{"formula": "LiCdBi", "sg": "F-43m", "xc": "r²SCAN+D4", "density ρ [g/cc]": 6.99, "energy above the convex hull of competing phases [meV atom⁻¹]": 46, "DOS at EF [per eV per atom]": 0.02}
{"formula": "BFe3V6", "sg": "Cmcm", "xc": "DFT-r2SCAN", "maximum local moment m_max [μ_B]": 2.60, "μ_0M_s [T]": 0.07, "Fermi-level spin polarization magnitude [%]": 11}
{"formula": "Co2InNi3", "sg": "Cmmm", "xc": "DFT-r2SCAN", "remark": "the magnetic order is undecided", "maximum local moment m_max [μ_B]": 1.95, "μ_0M_s [T]": 0.82, "Fermi-level spin polarization magnitude [%]": 48}
{"formula": "Al3Sn2F17", "sg": "R-3m", "xc": "DFT-r2SCAN", "volume [Å³ per atom]": 13}
{"formula": "Al2Au3Ga4 (010) surface", "sg": "Immm", "xc": "DFT-r2SCAN", "work function [eV]": 4.7}
{"formula": "CrCuMgSnVZn", "sg": "R-3m", "xc": "DFT-r2SCAN", "ΔEf [eV/atom]": -0.1}
{"formula": "FeGaMn", "sg": "P63/mmc", "xc": "DFT-r2SCAN", "density ρ [g/cc]": 7.50, "cohesive energy per atom [eV/atom]": 3.68, "DOS at EF [per eV per atom]": 0.219}
{"formula": "Ga3LaO6", "sg": "C2", "case": "no spin", "xc": "DFT-r2SCAN", "ΔEf [eV/atom]": -2.4}
{"formula": "CoMnSe3", "sg": "P1", "xc": "r²SCAN+rVV10", "maximum local moment m_max [μ_B]": 4.42, "μ_0M_s [T]": 0.13, "Fermi-level spin polarization magnitude [%]": 93, "energetic preference for ferromagnetism over the lowest-lying alternative ordering [meV per magnetic atom]": -18}
{"formula": "Ga2S4Zn", "sg": "Imma", "xc": "DFT-r2SCAN", "ΔEf [eV/atom]": -0.6}
{"formula": "BaCa2O3", "sg": "Cmcm", "xc": "DFT-r2SCAN", "calculated minimum vertical gap between the valence and conduction bands [eV]": 3.39}
{"formula": "MnSb2Zr6", "sg": "P-62m", "xc": "DFT-r2SCAN", "net magnetization [Bohr magnetons per atom]": 0.0}
{"formula": "BiSb2Se5", "sg": "Pnnm", "xc": "r²SCAN+rVV10", "net magnetization [Bohr magnetons per atom]": 0.0}
{"formula": "CoHfO6Sn", "sg": "P321", "xc": "r²SCAN+U+rVV10", "density ρ [g/cc]": 7.64, "energy above the convex hull of competing phases [meV atom⁻¹]": 95}
{"formula": "Mg5Co2Ni6Zn3", "sg": "R-3m", "xc": "DFT-r2SCAN", "ΔEf [eV/atom]": -0.1}
{"formula": "KMnO4", "sg": "Pnna", "xc": "DFT-HSE06", "volume [Å³ per atom]": 18, "lab value": "KMnO4 (Pnma): volume = 16.20 Å³/atom (diffraction)"}
{"formula": "Ca2MgMn2O2P2", "sg": "I4/mmm", "xc": "DFT-r2SCAN", "volume [Å³ per atom]": 16}
{"formula": "TiVI6", "sg": "P42/m", "xc": "r²SCAN+U+rVV10", "ΔEf [eV/atom]": -0.7}
{"formula": "GeP4SnZn2", "sg": "I-4", "xc": "DFT-HSE06", "calculated Eg [eV]": 1.9}
{"formula": "MoO4Ta (110) surface", "sg": "I41md", "xc": "r²SCAN+U", "surface energy σ [J/m^2]": 1.4}
{"formula": "B12MnSi2", "sg": "Pnma", "xc": "DFT-r2SCAN", "net magnetization [Bohr magnetons per atom]": 0.0}
{"formula": "As4Te4", "sg": "P21/c", "xc": "DFT-r2SCAN", "bulk modulus [GPa]": 9}
{"formula": "GaITe2Zn", "sg": "Cm", "xc": "r²SCAN+rVV10", "volume [Å³ per atom]": 32}
{"formula": "TiFe2ZnC2", "sg": "P63/mmc", "xc": "DFT-r2SCAN", "calculated Eg [eV]": 0.0}